Computed values

- EuTiO₃Br (C2/m, No. 12): the Hubbard-I limit (on PBEsol, with multiplets scaled to measurement) energy to transfer an electron from the filled bands into the 4f shell 2.9 eV, Hubbard-I lanthanide valency 3
- ThGaAl (P-6m2): DFT (r2SCAN) bulk modulus K 97 GPa
- Sc₂Fe₃Co (R3̄m, No. 166), transition: Curie: PBE linear response, Monte Carlo Curie temperature from linear response 927 K
- KCuO₂ (Cmcm, No. 63): r2SCAN+rVV10 crystal density 3.35 g/cm3, decomposition energy (negative if stable) -63 meV/atom, cohesive energy 3.85 eV atom⁻¹
- VO₂ (Pca2₁, No. 29): hybrid DFT (HSE06) total magnetic moment per atom 0.33 μB per atom
- HfS₃ (P2₁/m, No. 11): DFT (r2SCAN) ΔEf -1.37 eV atom⁻¹
- Gd2RhAl6Si4 (R-3m): DFT (r2SCAN) ΔEf -0.52 eV atom⁻¹
- Cu₂CdSiSe₄ (Pmn2₁, No. 31): hybrid DFT (HSE06) theoretical band gap 1.57 eV
- ordered RbI₀.₈Br₀.₂ (Amm2, No. 38): DFT (r2SCAN) theoretical smallest valence-to-conduction band separation at the same k-point 4.25 eV
- LiYS₂ (P2₁2₁2₁, No. 19): DFT (r2SCAN) theoretical band gap 2.69 eV
- Dy3S3I2Br (C2/m): DFT (PBE) crystal density 5.00 g/cm3, decomposition energy (negative if stable) 40 meV/atom
- RaB₂O₃F₂ (P321, No. 150): hybrid DFT (HSE06) ΔEf -2.98 eV atom⁻¹
- Tl2HgTiTe4 (I-42m): hybrid DFT (HSE06) theoretical smallest valence-to-conduction band separation at the same k-point 1.57 eV
- LuOs₂Be₃ (P6/mmm, No. 191): DFT (r2SCAN) atomic volume 13.4 Å3/atom
- Ti₄H₅ (R3̄m, No. 166): DFT (r2SCAN) total magnetic moment per atom 0.00 μB per atom
- La₃CI₅ (P1̄, No. 2): r2SCAN+rVV10 crystal density 5.22 g/cm3, decomposition energy (negative if stable) 2 meV/atom, cohesive energy 4.60 eV atom⁻¹
- EuOS (Cmce): DFT (r2SCAN) atomic volume 17.9 Å3/atom
- KLaMn₄P₄ (P4/mmm, No. 123): DFT (r2SCAN) max. atomic moment 3.55 Bohr magnetons, saturation magnetisation μ_0M_s 0.00 T, magnitude of the spin polarization at the Fermi level 0.0 %, energy by which FM order is favored over the best competing order -338 meV per magnetic atom
- LiHgVO₄ (Imma, No. 74): DFT (r2SCAN) atomic volume 13.3 Å3/atom
- Na₂BeB₂O₅ (C2/c, No. 15): hybrid DFT (HSE06) theoretical smallest valence-to-conduction band separation at the same k-point 6.81 eV
- LiNiF₄ (P4̄2₁m, No. 113): hybrid DFT (HSE06) ΔEf -2.36 eV atom⁻¹
- Ag3Bi2Te3I3 (P31m): r2SCAN+D4 crystal density 6.44 g/cm3, decomposition energy (negative if stable) 56 meV/atom
- Li2PbO2 (C2/m): DFT (r2SCAN) total magnetic moment per atom 0.00 μB per atom
- MgBP3O10 (C2): hybrid DFT (HSE06) theoretical band gap 6.89 eV